DFT results

SnReSe4 (space group P3m1), at 1 GPa; rev-vdW-DF2; cell volume per atom 22.9 Å³ per atom
Mo (space group Im-3m); DFT-PBE; cell volume per atom 15.9 Å³ per atom [observed: volume 15.57 Å³/atom (diffraction)]
trigonal Zr₂NbN₃ (space group P3̄m1, #164), (0001) biaxial strain, ε = -2%; PET-MAD-S 1.6 (machine-learned potential); cell volume per atom 11.5 Å³ per atom
monoclinic Ga₆N₅P (space group Cm, #8); GFN1-xTB (tight binding); cell volume per atom 14.5 Å³ per atom
hexagonal MnB₂ (space group P6/mmm, #191), (0001) biaxial strain, ε = -3%; DFT-PBEsol; cell volume per atom 7.2 Å³ per atom [observed: unstrained MnB2 (P6/mmm): volume 7.93 Å³/atom (diffraction)]
tetragonal ZrTi₄N₅ (space group I4/m, #87), (001) biaxial strain, ε = -1%; DFT (r2SCAN); cell volume per atom 9.9 Å³ per atom
Sn5ZnO6 (space group Cm); MACE-MPA-0 (machine-learned potential); cell volume per atom 19.5 Å³ per atom
hcp Co, (0001) biaxial strain, ε = +1.2%; MEAM (force field); cell volume per atom 11.2 Å³ per atom [observed: unstrained Co (P63/mmc): volume 11.07 Å³/atom (diffraction)]